{"formula": "cesium rhodium fluoride Cs3RhF6", "sg": "C2/m", "xc": "r²SCAN", "mean atomic volume [Å³/atom]": 21}
{"formula": "Mg2Hg2ZnSe5", "sg": "I-4m2", "xc": "GGA-PBEsol", "mean atomic volume [Å³/atom]": 26}
{"formula": "Ag4AuIn3", "sg": "P2/m", "xc": "PET-OMat-S (machine-learned potential)", "mean atomic volume [Å³/atom]": 20}
{"formula": "AuCuSb", "sg": "F-43m", "xc": "DFT-LDA", "mean atomic volume [Å³/atom]": 20}
{"formula": "C2F6Hg2O6Se2", "sg": "P-1", "case": "1.5 GPa", "xc": "SevenNet-l3i5+D3(BJ) (machine-learned potential)", "mean atomic volume [Å³/atom]": 14}
{"formula": "Si3GeC4", "sg": "P3m1", "xc": "PET-MAD-S 1.6 (machine-learned potential)", "mean atomic volume [Å³/atom]": 11}
{"formula": "V5Ir intermetallic", "sg": "Cmmm", "case": "4 GPa", "xc": "GGA-PBEsol", "mean atomic volume [Å³/atom]": 13}
{"formula": "4Hb-TaSe2", "sg": "P63/mmc", "case": "-2.4% uniaxial strain along [11-20]", "xc": "r2SCAN+D3(BJ)", "mean atomic volume [Å³/atom]": 22, "experiment": "unstrained TaSe2 (P63/mmc): volume 21.67 Å³/atom (diffraction)"}